DFT results

| compound | space group | case | functional | remark | result | expt. |
|---|---|---|---|---|---|---|
| Sr2RuSnO6 | P4/mmm | - | DFT-PBE | - | net spin moment 0.15 μB per atom | - |
| gamma-MgH2 | Pbcn | input cell of Pbcn symmetry | DFT-PBEsol | - | ΔE relative to the rutile structure -2.13 meV atom⁻¹ | - |
| CuS | P4_2/mmc | +1.5% strain applied along the [110] axis | PBE+D4 | - | mean atomic volume 17.7 Å^3/atom | unstrained CuS (P63/mmc): volume = 17.01 Å³/atom (diffraction) |
| WMo | Cmmm | ε_biax = -0.75% in the (010) plane | PET-OMAD-S (machine-learned potential) | - | mean atomic volume 15.4 Å^3/atom | - |
| LuNi5 | P6/mmm | -1.2% biaxial strain in the (11-20) plane | DFT-PBEsol | - | mean atomic volume 12.6 Å^3/atom | unstrained LuNi5 (P6/mmm): volume = 13.39 Å³/atom (diffraction) |
| MgSeO4 | Cmcm | - | DFT-PBEsol | - | formation enthalpy -1.51 eV per atom | MgSeO4 (phase not stated): formation enthalpy = -971.32 kJ/mol (powder, 298.15 K, solution calorimetry) |
| Pb2SSe | R-3m | - | DFT-PBEsol | - | polycrystalline shear modulus in the Voigt-Reuss-Hill approximation 31.40 GPa; E_Hill 79.55 GPa; c11 96.83 GPa; c12 29.52 GPa; c13 44.34 GPa | - |
| Ti3NiSi4 | Pm | +1.5% biaxial strain in the (001) plane | DFT-PBEsol | - | longest Ni bond length in the first coordination shell 2.847 angstrom; strain perpendicular to the (001) plane -2.631 % | - |
| K3TaO8 | I-42m | ε_biax = -0.75% in the (001) plane | WC | doubtful | harmonic mean of the directional hole effective masses 3.572 m₀ | - |
| InGaAl2O6 | R3 | - | MACE-MPA-0 (machine-learned potential) | - | polycrystalline shear modulus in the Voigt-Reuss-Hill approximation 98.39 GPa; E_Hill 252.1 GPa; c11 364.5 GPa; c12 155.0 GPa; c13 102.9 GPa; c33 297.5 GPa | - |
| LaFeZn2 | P4/mmm | - | WC | not the ground state; doubtful | electronic DOS in a window of about ±0.2 eV centered on the Fermi energy 1.155 states/eV per atom | - |
| TiTa2Ni3 | P-3 | - | DFT-PBE | - | maximum local spin moment 0.000 μ_B | - |